Simulation summary

CoRhSi4 (space group I422) was studied in HSE06, where its calculated band gap E$_{g}$ equals 0.0 eV.
ZnGaAlSeTe3 (space group P1) was studied in SevenNet-l3i5 (machine-learned potential), where its shear modulus (VRH average) equals 18.22 GPa, its Hill-averaged Young's modulus equals 45.65 GPa, its ν$_{VRH}$ equals 0.253, its longitudinal sound speed in the polycrystalline material equals 3.356 km/s, its speed of sound (shear waves, polycrystal) equals 1.930 km/s and its θ$_{D}$ from elastic constants equals 204.8 K.
Within PBEsol, Sc$_{2}$SnP (space group R$\bar{3}$m, No. 166) is found to have a compression modulus of 81 GPa.
Within HSE06, ordered Zn$_{2}$Se$_{0.5}$S$_{0.5}$Po (space group I$\bar{4}$, No. 82) (uniaxially strained by +3% along [110]) is found to have a lowest zone-center optical phonon frequency (negative if imaginary) of 52.87 cm⁻¹.
Within r2SCAN, Ta$_{3}$MoO$_{6}$ (space group R3, No. 146) (lattice fixed to that of V$_{3}$MoO$_{6}$) is found to have a density of states N(E) averaged over approximately E$_{F}$ ± 0.2 eV of 0.512 states/eV per atom.
ZnIn$_{2}$TiO$_{6}$ (space group R3, No. 146) was studied in r2SCAN+D3(BJ), where its total (electronic + ionic) dielectric constant equals 19.
Within HSE06, ZnBiS$_{2}$I (space group C2/m, No. 12) is found to have a D$_{calc}$ of 6.123 g/cm³, a mean nearest-neighbour distance of 2.562 Å, a unit cell dimension a of 13.10 Å, a b-axis length of 4.007 Å, a length of lattice vector c of 9.628 Å and an angle between the a and c axes of the conventional cell of 92.24 deg.
MnAu$_{5}$ (space group P$\bar{6}$2m, No. 189) ([0001], [1$\bar{1}$00] shear strain component = +4.5%) was studied in PBEsol (remark: without LO-TO splitting), where its highest Γ-point phonon frequency equals 176 cm⁻¹.
CaAg$_{2}$Te$_{2}$ (space group P$\bar{3}$m1, No. 164) was studied in PBEsol (remark: doubtful), where its average high-frequency dielectric constant equals 9.909 and its orientationally averaged refractive index in the long-wavelength limit equals 3.148.
Within PBEsol, CaNb$_{2}$O$_{6}$ (space group C2/m, No. 12) (remark: without LO-TO splitting) is found to have a highest Γ-point phonon frequency of 847 cm⁻¹. In the lab, CaNb2O6 (Pbcn) shows a highest zone-centre phonon of 904 cm⁻¹ (powder, FT-Raman at room temperature).
Within RPA@r2SCAN, PdGaSn (space group F-43m) is found to have a heat of formation of -0.4 eV/atom.
Ag$_{2}$NiCu (space group P4/mmm, No. 123) was studied in PET-OMat-S (machine-learned potential), where its lowest zone-center optical phonon frequency (negative if imaginary) equals 98.12 cm⁻¹.
ordered CuIn$_{0.5}$Ga$_{0.5}$S$_{2}$ (space group I$\bar{4}$, No. 82) (uniaxially strained by -1.5% along [110]) was studied in PET-OMAD-S (machine-learned potential), where its lowest zone-center optical phonon frequency (negative if imaginary) equals 67.82 cm⁻¹.
AlTiZnGa (space group Pmmm, No. 47) was studied in r2SCAN+D3(BJ)-ATM, where its heat of formation equals -0.4 eV/atom.
Within HSE06, Ga3AlN3P (space group R3m) is found to have a calculated minimum direct band gap of 0.953 eV.
NiPdAu$_{2}$Sb$_{8}$ (space group I4/mmm, No. 139) was studied in MACE-MPA-0 (machine-learned potential), where its heat of formation equals -0.1 eV/atom.
rock-salt SnP (space group Fm-3m) was studied in r2SCAN+SOC, where its density of states N(E) averaged over approximately E$_{F}$ ± 0.2 eV equals 0.308 states/eV per atom and its mean Fermi speed equals 14.22 10⁵ m/s.
Within LDA, HfAu$_{4}$Al$_{3}$ (space group P4/mmm, No. 123) is found to have a density of states N(E) averaged over approximately E$_{F}$ ± 0.2 eV of 0.241 states/eV per atom.
Cd$_{2}$HgS$_{2}$Te (space group Cm, No. 8) was studied in HSE06, where its calculated band gap E$_{g}$ equals 0.9 eV.
In$_{2}$Al$_{2}$AsBi$_{3}$ (space group P$\bar{4}$m2, No. 115) was studied in TM, where its cell volume per atom equals 32 Å3/atom.
NaTlInNbTe4 (space group I222) was studied in PET-OMat-S (machine-learned potential), where its heat of formation equals -0.4 eV/atom.
Within BEEF-vdW, Mg2NbAg3 (space group P4/mmm) is found to have a density of states N(E) averaged over approximately E$_{F}$ ± 0.2 eV of 0.540 states/eV per atom.
SnBiF$_{5}$ (space group C2/c, No. 15) was studied in r2SCAN, where its cell volume per atom equals 20 Å3/atom.
RuAgGaAl (space group F$\bar{4}$3m, No. 216) was studied in r2SCAN+D3(BJ)-ATM, where its density of states N(E) averaged over approximately E$_{F}$ ± 0.2 eV equals 0.451 states/eV per atom and its mean Fermi speed equals 6.587 10⁵ m/s.